With DFT (LDA), we obtain for tetragonal PtNi₃Al₄ (P4/mmm, #123) (remark: doubtful: it includes the strain energy of another functional's geometry) a heat of formation of -0.77 eV per atom.

With PBE+D3, we obtain for monoclinic Mg₂CdZn₃O₆ (Cm, #8) a heat of formation of -1.91 eV per atom.

With MACE-MPA-0+D3(BJ) (machine-learned potential), we obtain for hexagonal AlGa₂B₃N₃As₃ (P6̄2m, #189) a heat of formation of 0.00 eV per atom.

With rev-vdW-DF2, we obtain for monoclinic HfTaS₂Te₂ (P2/m, #10) a heat of formation of -0.99 eV per atom.

With PET-OMat-S (machine-learned potential), we obtain for a sheet of NbSTe (R3m) (1 layer) (remark: doubtful: it includes the strain energy of another functional's geometry) a heat of formation of -0.73 eV per atom.

Calculations on tetragonal PtNiGeSi (P4mm, #99) with DFT-r2SCAN (remark: doubtful: it includes the strain energy of another functional's geometry) yield a heat of formation of -0.32 eV per atom.

With DFT-r2SCAN, we obtain for Bi3Se4 (R-3m) (remark: doubtful: it includes the strain energy of another functional's geometry) a heat of formation of -0.32 eV per atom. Measurements on it find a formation enthalpy of -204.5 kJ/mol (powder, 298 K, EMF of concentration cells).

With SCAN, we obtain for monoclinic Nb₂W₂S₆TeSe (Pm, #6) (remark: doubtful: it includes the strain energy of another functional's geometry) a heat of formation of -0.88 eV per atom.